DFT results

Calculations on CuHf2As3 [P-4m2] with r2SCAN+SOC yield a volume of 18 Å^3/atom.
Calculations on ordered Si$_{0.5}$Ge$_{0.5}$ [Imm2, orthorhombic] (biaxial ε$_{∥}$ = -2.4%, (001) plane) with PBEsol yield a volume of 22 Å^3/atom.
With HSE06, we obtain for GeSi$_{5}$ [C2/m, monoclinic] a volume of 21 Å^3/atom.
Calculations on AgAlS2 [P-4m2] with r2SCAN yield a volume of 21 Å^3/atom. Experimentally, AgAlS2 (P3m1) has a volume of 18.14 Å³/atom (diffraction).
Calculations on FeTaF$_{6}$ [Fm-3m, cubic] (uniaxial strain ε = +2% along [001]) with CHGNet 0.3.0 (machine-learned potential) yield a volume of 17 Å^3/atom.
Calculations on TiWAl [P6$_{3}$/mmc, hexagonal] with PBEsol yield a volume of 15 Å^3/atom.
Calculations on MgPtCuIn [F-43m, cubic] with r2SCAN yield a volume of 16 Å^3/atom.
Calculations on MnV$_{3}$P$_{2}$ [I4mm, tetragonal] with HSE06 (remark: doubtful) yield a volume of 13 Å^3/atom.
With MACE-MPA-0 (machine-learned potential), we obtain for ordered BaSe$_{0.75}$Te$_{0.25}$ [Pmmm, orthorhombic] a volume of 39 Å^3/atom.
With mBEEF, we obtain for SrCaAg$_{2}$Au$_{2}$Si$_{4}$ [C222, orthorhombic] a volume of 19 Å^3/atom.
Calculations on WPt2 [Immm] (-2.25% uniaxial strain along [100]) with SCAN+rVV10 yield a volume of 15 Å^3/atom.
With mBEEF, we obtain for Mo3Ir [Pm-3n] (-2% uniaxial strain along [111]) a volume of 15 Å^3/atom.
With r2SCAN+SOC, we obtain for Ti$_{4}$ZnC$_{2}$S [P-6m2, hexagonal] a volume of 13 Å^3/atom.
Calculations on Hf2Ta3Pt [R-3m] with mBEEF yield a volume of 18 Å^3/atom.
With AM05, we obtain for B2 ruthenium monosilicide a volume of 12 Å^3/atom.
With PET-OMat-S (machine-learned potential), we obtain for ZrPtGe [P2$_{1}$/m, monoclinic] a volume of 18 Å^3/atom. Measurements on ZrPtGe (Pnma) find a volume of 16.91 Å³/atom (295 K, diffraction).
With PET-OMAD-S (machine-learned potential), we obtain for Zn$_{3}$In$_{2}$O$_{6}$ [R3m, rhombohedral] (biaxial ε$_{∥}$ = +3%, (0001) plane) a volume of 13 Å^3/atom.
With PBEsol, we obtain for SrThBr6 [R-3] a volume of 37 Å^3/atom.
With PBEsol, we obtain for Sc$_{2}$ZrAuCu$_{2}$Al$_{3}$ [Amm2, orthorhombic] a volume of 17 Å^3/atom.
Calculations on N3Cl [Cmc21] (at 2 GPa) with r2SCAN+D3(BJ) yield a volume of 15 Å^3/atom.
Calculations on LiCuGa$_{2}$Se$_{2}$S$_{2}$ [C2, monoclinic] with r2SCAN yield a volume of 21 Å^3/atom.
With optB88-vdW, we obtain for AlBN$_{2}$ [P-4m2, tetragonal] a volume of 8 Å^3/atom.
With PBEsol, we obtain for Ga4Cd [C2/m] a volume of 20 Å^3/atom.
With optB88-vdW, we obtain for AgPbSb [F-43m, cubic] a volume of 29 Å^3/atom.